Simulation summary

r²SCAN run on Ru5AgCo4 in P4/mmm, No. 123, uniaxially strained by +1% along [100] (remark: doubtful) finished: volume = 13 Å³/atom
HSE06 run on LiNiO6I in P312 finished: volume = 11 Å³/atom
r²SCAN run on HfCuF6 in R-3 finished: density = 5.359 g/cm³, mean distance to the nearest neighbour = 1.994 Å, lattice constant a = 5.232 Å, lattice constant c = 13.96 Å, mean distance from the Cu site to its 6 nearest neighbours = 2.004 Å
PBEsol run on MgCd3S4 in R3m finished: volume = 24 Å³/atom
HSE06 run on Al4Cu2Ag in Cmmm, No. 65 (remark: doubtful: it includes the strain energy of another functional's geometry) finished: energy of formation = -0.1 eV/atom
r²SCAN run on Ni2Pt5Ge4 in P3m1, No. 156 finished: energy of formation = -0.3 eV/atom
PBEsol run on rhombohedral AgBiSe2 in R-3m, at 3 GPa finished: reflectance at 589 nm = 68.74 %, refractive index at 589 nm = 6.068, extinction coefficient at 589 nm = 5.263, refractive index at 193 nm = 1.125, extinction coefficient at 193 nm = 1.490
r²SCAN run on CoIrRu4 in P3m1, No. 156, uniaxially strained by -1.6% along [11-20] finished: net moment = 0.3 μB/atom
SevenNet-l3i5 (machine-learned potential) run on GaZr2B in R-3m, No. 166, -0.5% (11-20) biaxial strain finished: energy relative to the unstrained cell = 0.445 meV/atom, mean in-plane stress, positive in tension = -0.808 GPa
PBEsol run on CaF2 in Fm-3m, No. 225, +3% (110) biaxial strain finished: volume = 14 Å³/atom; vs lab value: unstrained CaF2 (Fm-3m): volume = 13.58 Å³/atom (diffraction)
MS0 run on ScCs2I5 in P4/mmm, No. 123 finished: calculated smallest direct gap = 2.514 eV
vdW-DF2 run on V12Sn2SiGe in Fm-3 finished: volume = 15 Å³/atom
PET-OMat-S (machine-learned potential) run on MoNb5Si2 in P-4m2, No. 115 finished: shear modulus (Hill average) = 75.02 GPa, Young's modulus (Hill average) = 197.4 GPa, elastic constant C11 = 278.5 GPa, elastic constant C12 = 131.5 GPa, elastic constant C13 = 120.3 GPa, elastic constant C33 = 305.0 GPa
HSE06 run on Sn3PdNi3 in Cm, No. 8 finished: energy of formation = -0.2 eV/atom
PBEsol run on FeCo10Ni in Pmm2, at 15 GPa finished: lattice constant a = 2.412 Å, lattice constant b = 11.75 Å, lattice constant c = 4.180 Å, density = 9.866 g/cm³, mean distance to the nearest neighbour = 2.393 Å, shortest distance from Co to its first shell of neighbours = 2.385 Å
PBEsol run on Mo2Hf2C3 in R3m finished: density of states within about 0.2 eV of the Fermi level = 0.505 states/eV per atom
PBEsol run on ZnSnSSe in R3m, No. 160 finished: hole mass (harmonic mean over directions) = 0.524 m_e
PET-OMAD-S (machine-learned potential) run on In3AlP2Sb2 in P3m1, +1% biaxial strain in the (10-10) plane, other dimensions held finished: energy relative to the unstrained cell = 2.152 meV/atom, mean in-plane stress, positive in tension = 1.202 GPa
r²SCAN run on Al2Zr5C3 in R-3m, No. 166 (remark: doubtful) finished: density of states within about 0.2 eV of the Fermi level = 0.255 states/eV per atom
HSE06 run on Ag2SiS2Se in Imm2, No. 44 (remark: doubtful: it includes the strain energy of another functional's geometry) finished: energy of formation = -0.4 eV/atom
SCAN+rVV10 run on Cd2SnS2Se in I4mm, No. 107, +0.75% (110) biaxial strain finished: density of states within about 0.2 eV of the Fermi level = 0.120 states/eV per atom
SCAN+rVV10 run on GaBa2O4 in I4/mmm, No. 139 finished: density of states within about 0.2 eV of the Fermi level = 1.246 states/eV per atom
HSE06 run on Sn2FeBa3O9 in P-3m1, No. 164, under an applied pressure of 2.5 GPa finished: calculated band gap = 0.0 eV
r²SCAN run on YbNi2Ge2 in I4/mmm, +1.5% uniaxial strain along [001] (remark: 4f levels left out) finished: calculated band gap = 0.0 eV; vs lab value: unstrained YbNi2Ge2 (I4/mmm): band gap = 0 eV (a metal, no gap)
HSE06 run on Al2PtSr in P21/m, No. 11 finished: energy of formation = -0.9 eV/atom
r²SCAN run on YLu2TaO7 in Cmcm finished: hole mass (harmonic mean over directions) = 1.614 m_e
HSE06 run on Ni3Co in P-6m2, No. 187, under biaxial strain of +1.5% in the (0001) plane, other dimensions fixed (remark: doubtful: the average over energy may be far from the value at the Fermi level itself, and can even change the other way) finished: density of states within about 0.2 eV of the Fermi level = 0.461 states/eV per atom
MS2 run on InSbTe2 in C2/m (remark: doubtful: it includes the strain energy of another functional's geometry) finished: energy of formation = -0.1 eV/atom
OFR2 run on Zr4BN3 in Pm-3m finished: density of states within about 0.2 eV of the Fermi level = 0.315 states/eV per atom
PET-MAD-S 1.6 (machine-learned potential) run on PbHg4S2Se3 in Imm2 finished: energy of formation = -0.3 eV/atom
r²SCAN run on PtPd3Ni4 in I4/mmm finished: calculated band gap = 0.0 eV
r²SCAN+rVV10 run on TaNbS2Te2 in P3m1 finished: calculated band gap = 0.0 eV